Task: estimate the DFT-PBEsol result for Co4In3Ge [Pmmm].
Answer: DOS within ~0.4 eV of E_F 0.694 states/eV per atom, degree of spin polarisation around E_F -11.59 %, G_VRH 63.31 GPa, Hill-averaged Young's modulus 166.3 GPa, maximum zone-centre vibrational frequency of the computational cell 268.8 cm-1 and max. atomic spin moment m_s 0.751 μB

As measured, FeO (Fm-3m) has an ordered moment of 4.03 μB (for Fe, for the composition Fe₀.₉₉O, at 8 K, by neutron diffraction, on a powder).
Q: What does DFT (LDA) give for ferrous oxide [Cmc21] (on the lattice of MnO)?
A: The DOS within ~0.4 eV of E_F is 1.336 states/eV per atom and the max. atomic spin moment m_s is 3.039 μB.